Computed values

crystal, space group, system, functional, remark, result, experiment
As4Ca2Cu3Ni, P-4m2, "neutral Cu on the Ca site (Cu_Ca), supercell of 30 atoms", PBEsol, -, density of states within about 0.4 eV of the Fermi level 0.388 states/eV per atom, -
YbCoO3, Pnma, -, r2SCAN, -, lattice constant a 5.405 Å; lattice constant b 7.257 Å; lattice constant c 5.033 Å; density 9.422 g/cm³; mean distance to the nearest neighbour 1.969 Å; shortest distance between two atoms 1.907 Å, "a = 5.415, b = 7.307, c = 5.086 Å (diffraction, on the paper's own axes)"
MoNi5, F-43m, "Ti on the Mo site (Ti_Mo), 1 out of 4", r2SCAN, -, substitution energy -1.8 eV, -
CoGa3Sc3Sn2 (10-10), P-62m, film thickness 12.0 Å, r2SCAN, -, work function 3.9 eV, -
As2BaHf (11-20), R-3m, film thickness 8.0 Å, r2SCAN+SOC, doubtful: it includes the strain energy of another functional's geometry, surface energy 0.8 J/m², -
MnO6Pd2, P-31m, -, rVV10, -, elastic constant C33 50.62 GPa; elastic constant C44 15.50 GPa; largest spin moment on one atom 2.538 μB; Poisson's ratio (Hill average) 0.250, -
antiperovskite Fe3NNi, -, "Cu on the Ni site (Cu_Ni), 1 out of 8", PBEsol+DMFT, -, largest lasting moment of a d shell in the paramagnet 1.416 μB; largest instantaneous moment of a d shell 2.192 μB, -
PVS4, P-1, "neutral S interstitial, 36-atom cell, from the pure elements", vdW-DF, doubtful: it includes the strain energy of another functional's geometry, defect formation energy 1.7 eV, -
FeMnNi3Pt, P4mm, -, SOGGA, doubtful: it includes the strain energy of another functional's geometry, energy of formation 0.0 eV per atom, -
Pt2TiV5, P-4m2, -, r2SCAN, -, bulk modulus 225 GPa, -
FeCo4Al3, P4/mmm, "(110) surface, 4.0 Å film", PET-OMat-S (machine-learned potential), -, surface energy 2.1 J/m², -
B3ReU, P63/mmc, "Y on the U site (Y_U), 1 out of 6", HSE06, doubtful: it includes the strain energy of another functional's geometry, substitution energy 0.3 eV, -